rev-vdW-DF2 gives MnMoAs2Cl2 (Cm) (+1.6% biaxial strain in the (001) plane) a V/N of 19.5 Å³/atom.

SevenNet-0 (machine-learned potential) predicts that KSbCuO3 (Imm2) has a V/N of 14.1 Å³/atom.

SevenNet-0 (machine-learned potential) gives CuAu-ordered Ga2PAs (P-4m2) (-2% biaxial strain in the (001) plane) a V/N of 21.7 Å³/atom.

LDA predicts that Sc2InN3 (C2/m) has a V/N of 11.4 Å³/atom.

PET-OMAD-S+D3(BJ) (machine-learned potential) predicts that HfPtSe4 (P2/m) (under biaxial strain of -2% in the (100) plane) has a V/N of 20.3 Å³/atom.

PBEsol predicts that Mn2Ta2O7 (Fd-3m) (magnetic ordering: ferromagnetic) has a V/N of 12.1 Å³/atom.

PBEsol predicts that fcc W has a V/N of 15.8 Å³/atom. In the lab, W (Im-3m) shows a volume of 15.85 Å³/atom (298 K, diffraction).

MACE-MPA-0 (machine-learned potential) predicts that NiMnP (P-62m) has a V/N of 11.3 Å³/atom.

PBE gives HfSnTe4 (P4/mmm) (1 GPa) a V/N of 31.3 Å³/atom.

WC predicts that wurtzite MgSe has a V/N of 26.2 Å³/atom.

SevenNet-l3i5+D3(BJ) (machine-learned potential) gives AgAlO2 (P63/mmc) a V/N of 11.1 Å³/atom. In experiments on AgAlO2 (P63/mmc), the volume is 11.09 Å³/atom (diffraction).

r2SCAN predicts that V2GeO4F2 (Pnma) (under biaxial strain of -2% in the (100) plane) has a V/N of 11.1 Å³/atom. Experiment gives unstrained V2GeO4F2 (Pnma) a volume of 11.33 Å³/atom (diffraction).

LAK gives NbMo (Cmm2) a V/N of 17.5 Å³/atom.

r2SCAN predicts that CsAgF3 perovskite (I4/mcm) has a V/N of 17.5 Å³/atom. Experimentally, it has a volume of 17.94 Å³/atom (diffraction).

PBEsol predicts that PdAu (R-3m) (under biaxial strain of +1.5% in the (0001) plane) has a V/N of 16.0 Å³/atom.

MACE-MPA-0 (machine-learned potential) predicts that ZrMoRu2N2 (P4mm) has a V/N of 13.0 Å³/atom.